| crystal | space group | system | lab value | method | remark | result |
|---|---|---|---|---|---|---|
| BAl3AsSb3 | P3m1, trigonal | - | - | PET-OMat-S (machine-learned potential) | - | polycrystalline shear modulus in the Voigt-Reuss-Hill approximation 22.95 GPa; E_VRH 60.36 GPa; elastic tensor component C11 76.34 GPa; elastic tensor component C12 42.78 GPa; elastic tensor component C13 33.01 GPa; elastic tensor component C33 126.3 GPa |
| C22H19NOSe | P1 | - | - | MACE-MPA-0+D3(BJ) (machine-learned potential) | without LO-TO splitting | highest Γ-point phonon frequency 3159 cm⁻¹ |
| Ag2LaSbTe3S | Pm, monoclinic | in the unit cell of Na2LaSbTe3S | - | rVV10 | doubtful: the gap is so narrow that the bands may be inverted | directionally averaged hole effective mass (harmonic mean) 0.284 mₑ |
| Sc2TiPd | P4/mmm, tetragonal | - | - | DFT (PBEsol) | - | computed band gap 0.00 eV |
| TaMnIr2 | P4/mmm, tetragonal | spiral order, spins rotating in 120° steps | - | DFT (PBEsol) | doubtful | magnetic moment per atom 0.00 μB per atom |
| Mn2AlB2 MAB phase | - | +2.4% (001) biaxial strain | Mn2AlB2 (Cmmm): a = 2.92, b = 11.08, c = 2.89 Å (diffraction, on the paper's own axes) | r2SCAN meta-GGA | - | a 2.937 Å; lattice constant b 11.30 Å; lattice parameter c 2.787 Å; ρ_calc 5.687 g/cm3; mean distance to the closest neighbouring atom 2.026 Å; shortest B–neighbor distance in the first coordination shell 1.773 Å |
| ordered MgGeP1.5As0.5 | C2, monoclinic | P1 ordering, 67% unlike pairs | - | HSE06 hybrid DFT | - | computed band gap 2.05 eV |
| ordered Hf0.5Ti0.5PdGe2 | P4mm, tetragonal | in the unit cell of HfTiNi2Ge4 | - | MACE-MPA-0 (machine-learned potential) | - | K0 188 GPa |
| CdZrF6 | P-31c, trigonal | -1.5% (0001) biaxial strain | - | DFT (PBEsol) | - | volume 16.0 Å3/atom |
| Lu2Si2O7 | C2/m, monoclinic | at p = 3 GPa | Lu2Si2O7 (C2/m) at ambient pressure: volume = 12.51 Å³/atom (293 K, diffraction) | DFT (PBEsol) | - | volume 12.3 Å3/atom |
| CoB | I4_1/amd, tetragonal | - | - | DFT (PBEsol) | - | K0 321 GPa |
| RhFe7 | Fm-3m, cubic | - | - | DFT (PBEsol) | doubtful: a reported test of magnetic order or of stability may not show what is said of it | magnetic moment per atom 0.40 μB per atom |
| CoPt7Si2 | I4/mmm | - | - | SOGGA | - | magnetic moment per atom 0.28 μB per atom |
| Ta2Se5 | Pmmn | -3% biaxial strain in the (001) plane, other dimensions held | - | DD-r2SCANH | - | computed band gap 1.23 eV |
| EuCuAs | I4_1md, tetragonal | - | EuCuAs (hexagonal BeZrSi-type, P63/mmc): ordered moment = 6.95 μB (for Eu, 1.5 K, powder neutron diffraction) | r2SCAN meta-GGA | - | DOS within ~0.2 eV of EF 1.435 states/eV per atom; near-EF spin polarization 99.69 %; maximum local spin moment 6.473 μ_B |
| Cu4SnSb | P4mm | - | - | OFR2 | - | computed band gap 0.00 eV |
| ordered Al2Te1.5Se1.5 | Cm, monoclinic | - | - | SCAN | doubtful: it includes the strain energy of another functional's geometry | formation enthalpy -0.75 eV atom⁻¹ |
| C49 ZrSi2 | - | at p = 15 GPa | ZrSi2 (Cmcm) at ambient pressure: volume = 16.71 Å³/atom (diffraction) | SevenNet-l3i5 (machine-learned potential) | - | volume 15.2 Å3/atom |
| Sc2MnCuPb4 | Amm2, orthorhombic | - | - | SevenNet-l3i5 (machine-learned potential) | - | formation enthalpy -0.06 eV atom⁻¹ |
| Zr3Nb3Ge2Si | P-62m, hexagonal | - | - | DFT-LDA | - | volume 17.8 Å3/atom |
| TiRu5Al4 | P4/mmm, tetragonal | at p = 10 GPa | - | HSEsol | - | computed band gap 0.00 eV |
| NaNbTe2 | P-6m2, hexagonal | - | - | DFT (PBEsol) | - | directionally averaged hole effective mass (harmonic mean) 0.522 mₑ |
| LiAgPb2S3 | Cm | on the lattice of NaLiPb2S3 | - | r2SCAN meta-GGA | - | K0 22 GPa |
| Ti3TaMn4 | C2/m, monoclinic | - | - | PET-OMat-S (machine-learned potential) | - | formation enthalpy -0.30 eV atom⁻¹ |
| Cd5ZnS2Te4 | Cm, monoclinic | +3% biaxial (001) strain at constant perpendicular cell length | - | DFT (PBEsol) | - | electron effective mass m* 0.06 mₑ |
| Ti2Te | Cmcm, orthorhombic | - | - | HSE06 hybrid DFT | doubtful: it includes the strain energy of another functional's geometry | formation enthalpy -0.49 eV atom⁻¹ |
| Cu2HfP2 | P-3m1, trigonal | - | - | DFT (PBEsol) | - | DOS within ~0.2 eV of EF 0.131 states/eV per atom |
| Co8Al | I4/mmm, tetragonal | (001)-layered antiferromagnetic order | - | DFT (PBEsol) | - | volume 10.2 Å3/atom |
| AgBC4PN3 | R3m, rhombohedral | uniaxial [11-20] strain of +2.4% | - | r2SCAN meta-GGA | - | computed minimum direct band gap 4.144 eV |
| Ba4Sb2S | I4/mmm | - | - | rev-vdW-DF2 | - | directionally averaged hole effective mass (harmonic mean) 0.477 mₑ |
| CaHgGe | P6_3mc, hexagonal | - | - | DFT (PBEsol) | - | optical reflectance for 589 nm light 65.48 %; refractive index n (λ = 589 nm) 4.899; extinction coefficient k at 589 nm 4.687; refractive index n (λ = 193 nm) 0.893; extinction coefficient k at 193 nm 1.923 |
| AlBN2 | P3m1, trigonal | - | - | G0W0+BSE | - | n at 589 nm including e–h interaction 2.268 |